Calculated properties

- GeNiSi (P6_3/mmc, hexagonal): GGA-PBEsol volume 13.7 Å³/atom
- cubic BaZrO3 (Pm-3m): GGA-PBEsol volume 14.6 Å³/atom [lab value: volume 14.73 Å³/atom (diffraction)]
- Ge3N8Si3 (Pm, monoclinic), -1.2% biaxial strain in the (001) plane: PET-OMat-S (machine-learned potential) volume 11.4 Å³/atom
- SeTeZn2 (R3m, rhombohedral): Stillinger-Weber (force field) volume 25.6 Å³/atom
- L10 FePd (P4/mmm, tetragonal): GGA-PBE volume 13.8 Å³/atom
- LuNbO6Pb2 (P4/mmm, tetragonal): r²SCAN volume 14.4 Å³/atom
- Ga2NP (R3m, rhombohedral), -0.8% uniaxial strain along [0001]: GGA-PBEsol volume 15.5 Å³/atom
- PdPtSi (F-43m, cubic), +1.5% biaxial strain in the (001) plane: GGA-PBEsol volume 15.3 Å³/atom
- C2InNb (P6_3mc, hexagonal), -4.5% biaxial strain in the (0001) plane: GGA-PBEsol volume 14.4 Å³/atom
- BeBrCl (Pbam, orthorhombic), -2% uniaxial strain along [001]: r2SCAN+rVV10 volume 23.9 Å³/atom
- InNTi2 (P6_3/mmc, hexagonal), -2.25% uniaxial strain along [11-20]: GGA-PBEsol volume 13.9 Å³/atom
- GeSc2Te4 (R-3m, rhombohedral): r2SCAN+rVV10 volume 29.1 Å³/atom
- Cd2HgMgSe4 (Cm, monoclinic): MACE-MPA-0+D3(BJ) (machine-learned potential) volume 28.3 Å³/atom
- LaLuO3 (R-3c, rhombohedral), at 4 GPa: GGA-PBEsol volume 14.1 Å³/atom
- Fe3RuSi4 (R3, rhombohedral): PET-OMat-S (machine-learned potential) volume 11.6 Å³/atom
- EuN2Y (P-6m2, hexagonal), at 5 GPa: PW91+U volume 17.3 Å³/atom
- CrO2Pt (C2/m, monoclinic), +1% biaxial strain in the (010) plane: CHGNet 0.3.0 (machine-learned potential) volume 11.8 Å³/atom
- BGaNP (P3m1, trigonal): rev-vdW-DF2 volume 13.0 Å³/atom
- CGeSn4 (Imm2, orthorhombic): DFT-LDA volume 25.1 Å³/atom
- LaAlO3 (I4/mcm): SevenNet-0 (machine-learned potential) volume 11.1 Å³/atom [lab value: LaAlO3 (Pm-3m): volume 11.11 Å³/atom (diffraction)]
- Cd3SeTe2 (Cm, monoclinic), -0.5% uniaxial strain along [001]: GGA-PBEsol volume 32.1 Å³/atom
- NaCl-type CeSb, -1% biaxial strain in the (001) plane: GGA-PBEsol volume 30.0 Å³/atom
- SnTa3 (Pm-3n, cubic): MACE-MPA-0 (machine-learned potential) volume 18.6 Å³/atom [lab value: volume 18.36 Å³/atom (diffraction)]
- Ba2Cu2LaO7Tl (Pmm2, orthorhombic): r²SCAN volume 14.9 Å³/atom
- AsNb2P (Imm2, orthorhombic), +2% biaxial strain in the (001) plane: RPBE volume 17.6 Å³/atom
- Cd2Mg3O5 (I4/mmm, tetragonal), -1.2% biaxial strain in the (100) plane: PET-OMAD-S (machine-learned potential) volume 11.0 Å³/atom
- RbNaBi2O4 (C2): GGA-PBE volume 21.6 Å³/atom
- NbP (I4_1md, tetragonal), at 2 GPa: PET-OMAD-S+D3(BJ) (machine-learned potential) volume 14.9 Å³/atom
- AlGeMo (P3_212, trigonal): SCAN volume 14.8 Å³/atom
- Ag2NiSn (Pm, monoclinic), +1.2% biaxial strain in the (001) plane: SevenNet-0 (machine-learned potential) volume 17.7 Å³/atom
- rock salt AsY: GGA-PBEsol volume 23.8 Å³/atom [lab value: volume 24.21 Å³/atom (diffraction)]
- FeNi2Pt (P2/m, monoclinic), +1.5% biaxial strain in the (010) plane: GGA-PBEsol volume 12.1 Å³/atom